{"formula": "orthorhombic O4SiSn (0 1 0) surface", "sg": "Cmmm, No. 65", "case": "9.7 Å thin film", "xc": "GGA-PBE", "ionization energy [eV]": 6.92}
{"formula": "barium-I", "xc": "GGA-PBE", "bulk modulus [GPa]": 9, "experimental value": "bulk modulus 9.3 GPa (quoted experiment)"}
{"formula": "cubic BaO3Ta", "sg": "Pm-3m, No. 221", "case": "Nb on the Ta site (NbTa), x_Nb = 12.5%", "xc": "GGA-PBEsol", "remark": "doubtful", "density of states within about 0.4 eV of the Fermi level [states/eV per atom]": 0.249}
{"formula": "Zr2CSn MAX phase", "sg": "P63/mmc", "case": "(11-20) surface, 8.4 Å film", "xc": "GGA-PBEsol", "work function [eV]": 3.53}